Calculated properties

In the lab, NaYS2 (R-3m) shows a band gap of 4.01 eV (doped, band edge in photoluminescence excitation). Calculations on NaYS2 (space group R-3m) with DFT-HSE06 yield a calculated band-gap energy of 3.23 eV.

Calculations on Ti8GeSi7 (space group Pm) with DFT-r2SCAN yield an average energy of a set of vacancies of 2.08 eV.

With DD-RSH-CAM, as a correction to r2SCAN+rVV10, we obtain for the (010) surface of Cs2LiGaAs2 (space group Ibam) a depth of the valence band maximum below the vacuum level from DD-RSH-CAM of 1.76 eV and an EA (DD-RSH-CAM) of -0.22 eV.

With r2SCAN+U, we obtain for Cs8NbMo3O16 (space group P-1) an atomic volume of 23.4 Å³ per atom.

With DFT-PBEsol, we obtain for BaPtAu2Ga4 (space group P4/mmm) a formation energy of -0.59 eV/atom.

With r2SCAN+rVV10, we obtain for Ga2CrS4 (space group C2/m) (remark: the magnetic order is undecided) a maximum on-site magnetic moment of 3.27 μ_B and a magnetic polarization J of 0.00 T.

Calculations on TiSi3C4 (space group R3m) with DFT-r2SCAN yield a formation energy of -0.26 eV/atom.

Calculations on a (01-18)-oriented Au2AlO2 surface (space group R-3m) with DFT-r2SCAN yield a γ_surf of 1.25 J m-2.

With DFT-r2SCAN, we obtain for IrGe4 (space group P3121) a net magnetic moment μ of 0.00 Bohr magnetons per atom.

Calculations on the (0001) surface of K2Sc6Te9 (space group P-3m1) with r2SCAN+rVV10 yield a γ_surf of 0.65 J m-2.

With r2SCAN+rVV10, we obtain for the (10-10) surface of Cu3Sb (space group P63/mmc) a γ_surf of 0.82 J m-2.

With r2SCAN+rVV10, we obtain for a (001)-oriented Nb3Si5As surface (space group C2) a γ_surf of 2.14 J m-2.

Calculations on Sr2SmSbO6 (space group P21/c) with DFT-HSE06 (remark: 4f levels left out) yield a calculated band-gap energy of 5.63 eV.

Calculations on a (112)-oriented HfTa3Si2 surface (space group Cmmm) with DFT-r2SCAN yield an electron work function of 4.02 eV.

With DFT-r2SCAN, we obtain for Mg5Ga6O14 (space group Cmc21) a net magnetic moment μ of 0.00 Bohr magnetons per atom.

Calculations on YZrRe2Os2 (space group Cmc21) with DFT-r2SCAN yield a formation energy with respect to competing phases of 6 meV atom⁻¹ and a total density of states (TDOS) at EF of 0.63 per eV per atom.

With DFT-HSE06, we obtain for LiMg2Zn3Be3ScSe10 (space group Pm) a calculated direct gap Eg^dir of 2.54 eV.

With r2SCAN+rVV10, we obtain for Na2Zn2Al7P9 (space group Imm2) a Wulff-shape surface energy Σγ_hkl A_hkl/ΣA_hkl of 0.74 J m-2, an area fraction of the dominant facet family in the Wulff shape of 54 % and a Wulff shape flatness of 2.24.

Calculations on CeTaNb2C4 (space group R-3m) with DFT-r2SCAN yield a net magnetic moment μ of 0.00 Bohr magnetons per atom.

With r2SCAN+rVV10, we obtain for CsNd12Te14 (space group Pmm2) a Wulff-shape surface energy Σγ_hkl A_hkl/ΣA_hkl of 0.40 J m-2, an area fraction of the dominant facet family in the Wulff shape of 63 %, a Wulff shape flatness of 2.9, a Wulff shape elongation of 1.08, a Wulff shape sphericity Ψ of 0.73 and a formation energy of a 5 nm nanoparticle of -1.534 eV/atom.

With DFT-r2SCAN, we obtain for HfTi2Pb2C2 (space group R-3m) an atomic volume of 17.5 Å³ per atom.

With DFT-r2SCAN, we obtain for CsLiB2C14 (space group Pmmm) a lowest optical phonon frequency at Γ of 23 cm⁻¹ and a frequency of the highest optical mode at q = 0 neglecting LO–TO splitting of 1517 cm⁻¹.

Calculations on CoScTe (space group F-43m) with DFT-r2SCAN yield a D_calc of 7.05 g/cc, a formation energy with respect to competing phases of 148 meV atom⁻¹ and an atomisation energy per atom of 4.45 eV/atom.

Calculations on Ta4Ir5Al (space group P2/m) with DFT-r2SCAN yield a formation energy with respect to competing phases of 59 meV atom⁻¹ and a total density of states (TDOS) at EF of 0.49 per eV per atom.

With r2SCAN+rVV10, we obtain for CsSnCl3 (space group Pna21) a net magnetic moment μ of 0.00 Bohr magnetons per atom.

Calculations on Pr(SeH)Se (space group P63/m) with DFT-HSE06 (remark: 4f levels left out) yield a calculated band-gap energy of 1.51 eV.

With DFT-r2SCAN, we obtain for RhAuAl3 (space group P3m1) a formation energy of -0.74 eV/atom.

Calculations on SrCaNd2Ga2O8 (space group P21) with rev-vdW-DF2 (remark: 4f moments left out) yield a net magnetic moment μ of 0.00 Bohr magnetons per atom.

Calculations on ZrSi2O6 (space group P-31m) with DFT-r2SCAN yield a bulk modulus of 267 GPa.

Calculations on ThRuZnH2 (space group P63/mmc) with DFT-PBEsol yield a calculated band-gap energy of 0.00 eV.

Calculations on LaPS (space group Pnma) with r2SCAN+rVV10 yield a formation energy of -1.92 eV/atom.

With r2SCAN+U ΔSCF, scaled to measurement, we obtain for LiSr2Mg2AlN4 (space group P1) an estimated energy of the first Ce³⁺ 4f–5d absorption band of 1.98 eV.